Simulation summary

crystal	space group	case	theory	remark	magnetic moment [Bohr magnetons per atom]	expt.
Al5CoPd3Pt	Pmm2	-	DFT-r2SCAN	-	0.09	-
Fe7Ni	Cmmm, orthorhombic	-	DFT-r2SCAN	-	2.34	-
Zr2MnIr2CoAl2	P-4m2	-	PBEsol+SOC	-	0.00	-
Mn2RuAuSb2	P-4m2, tetragonal	+3% uniaxial strain along [110]	DFT-HSE06	-	1.34	-
Fe13CoIr2	P4/mmm	-	DFT-HSE06	-	2.65	-
Al4MnPd5	P4/mmm, tetragonal	-	DFT-HSE06	not the ground state	0.47	-
Hf5Fe4Ga	P4/mmm, tetragonal	-	HISS	-	0.13	-
PtCo3Ni	R3m	+0.75% uniaxial strain along [010]	DFT-r2SCAN	-	1.31	-
MgFeCl6	R-3	spins alternating (0001) planes	SOGGA	-	0.00	-
Hg2Mn2SeTe3	P3m1, trigonal	-	DFT-PBEsol	-	1.23	-
Mo6MnFeAl4C4	Cm, monoclinic	+2.4% uniaxial strain along [010], other dimensions held	DFT-HSE06	-	0.21	-
HfSnVS6	P312	-	vdW-DF-C09	-	0.08	-
Ni	-	+1% biaxial strain in the (110) plane	DFT-r2SCAN	-	0.70	unstrained Ni (fcc, Fm-3m): saturation moment per atom 0.6 μB
Co3Ni	P6_3/mmc, hexagonal	-0.8% uniaxial strain along [1-100]	DFT-PBEsol	-	1.36	-
AlB2-type CrB2	P6/mmm, hexagonal	-1% uniaxial strain along [0001]	LAK	-	0.00	-
V5Te4	I4/m, tetragonal	-	OFR2	-	0.10	-
Mo3Pt3Co2	Pmm2, orthorhombic	on the lattice of Mo3Ru3Co2	DFT-PBEsol	-	0.31	-
L12 Ni3Fe	Pm-3m	-	MS2	-	1.32	saturation moment per atom 1.2 μB (Cu3Au type, ordered, approximate)
FeMnAl2	P4/mmm	-	DFT-r2SCAN	doubtful: it relaxed to a cell whose proportions differ from the given one's by over 8%	1.36	FeMnAl2 (alloy, Pm-3m): saturation moment per atom 0.4725 μB (5 K, vibrating sample magnetometry)
Li2FeAlO4	Pmn2_1, orthorhombic	-	DFT-HSE06	-	0.62	-
Ta3Co	Cmcm, orthorhombic	on the lattice of Ta3Rh	GAM	-	0.30	-
Co3CuIn4	P3m1, trigonal	-	rVV10	-	0.60	-
Mn2Ge	P6_3/mmc, hexagonal	+0.75% biaxial strain in the (0001) plane	MS2	-	1.24	-
MoVSeTe3	P3m1, trigonal	-	SOGGA	-	0.14	-
FeCu2	P21/m	+3% shear strain between [100] and [010]	DFT-r2SCAN	not the ground state	0.00	-
Rh2CoGe	I4/mmm	-	AM05	-	0.54	-
Mg2VO3	Immm	+2% uniaxial strain along [010], other dimensions held	DFT-HSE06	-	0.00	-
Fe5Pt4Ni	Pmmm, orthorhombic	+3.6% biaxial strain in the (001) plane, other dimensions held	DFT-HSE06	-	1.89	-
MnCo3	P6_3/mmc, hexagonal	-2% biaxial strain in the (0001) plane	DFT-r2SCAN	-	2.16	unstrained Co0.75Mn0.25 (alloy, Fm-3m): saturation moment per atom 0.5 μB (magnetisation)
Pt5Ni3	Cmmm	spins alternating (100) planes	DFT-r2SCAN	-	0.00	-
URuIn5	P4/mmm	-	DFT-r2SCAN	not the ground state	0.40	-
La2NiZrO6	R-3, rhombohedral	on the lattice of La2NiTiO6	r2SCAN+rVV10	-	0.20	-